DFT-PBEsol gives ordered PbGe0.5Si3.5 (R3m, rhombohedral) a volume of 23.6 Å³/atom.
AM05 gives BaPtSn3 (I4mm) a volume of 26.4 Å³/atom.
MACE-MPA-0 (machine-learned potential) predicts that InSnCu4 (F-43m) has a volume of 15.7 Å³/atom.
HSEsol gives Nb4CuAg (P4mm, tetragonal) a volume of 16.5 Å³/atom.
MACE-MPA-0 (machine-learned potential) predicts that PrMn2Ge2 (I4/mmm, tetragonal) has a volume of 18.2 Å³/atom.
hybrid DFT (HSE06) gives AuPdSn (F-43m, cubic) a volume of 20.9 Å³/atom.
DFT-PBEsol gives TaPt2 (Immm) a volume of 15.6 Å³/atom. In the lab, TaPt2 (Cmcm) shows a volume of 15.90 Å³/atom (diffraction).
hybrid DFT (HSE06) predicts that Na2YKI5Br (P1, triclinic) has a volume of 42.3 Å³/atom.
hybrid DFT (HSE06) predicts that MgHN (Ama2, orthorhombic) has a volume of 9.5 Å³/atom. In experiments on MgHN (P6/m), the volume is 11.87 Å³/atom (300 K, diffraction).
r2SCAN-L predicts that rock-salt ZrN (Fm-3m, cubic) has a volume of 12.1 Å³/atom. Experimentally, it has a volume of 11.99 Å³/atom (diffraction).
hybrid DFT (HSE06) gives Si5C (I-4m2, tetragonal) a volume of 16.4 Å³/atom.
DFT (r2SCAN) predicts that rock-salt CdO has a volume of 13.0 Å³/atom. As measured, it has a volume of 12.95 Å³/atom (diffraction).
DFT (LDA) gives ZrPd2Zn (I4/mmm, tetragonal) a volume of 15.3 Å³/atom.
SCAN+rVV10 gives Ti2PdAgAl2 (P-6m2) a volume of 15.5 Å³/atom.
r2SCANh gives RbSr3ZnPAs2 (Pmm2, orthorhombic) a volume of 35.9 Å³/atom.
PET-OMat-S (machine-learned potential) gives FeRuCuAl3 (I4/mmm, tetragonal) a volume of 12.9 Å³/atom.
DFT (r2SCAN) gives ordered MgSe0.5Te0.5 (P3m1, trigonal) (-0.5% biaxial strain in the (0001) plane) a volume of 29.6 Å³/atom.
r2SCAN+rVV10 gives Sr2Cu2NiO2Se2 (I4/mmm, tetragonal) a volume of 16.4 Å³/atom.
DFT-PBEsol predicts that LiSeSbS (Pm) has a volume of 22.0 Å³/atom.
DFT (LDA) gives Ag2HgSiTe4 (I-42m, tetragonal) a volume of 29.7 Å³/atom.
r2SCAN+SOC gives Y3Zn2Al (P4/mmm, tetragonal) a volume of 22.9 Å³/atom.
hybrid DFT (HSE06) predicts that Cd2Si2PSbAs2 (C2) (+2% uniaxial strain along [010]) has a volume of 24.8 Å³/atom.
LAK predicts that TaAlW6 (P4/mmm) has a volume of 16.3 Å³/atom.
DFT-PBEsol predicts that Na2Li2SrP2 (R-3m, rhombohedral) has a volume of 20.4 Å³/atom.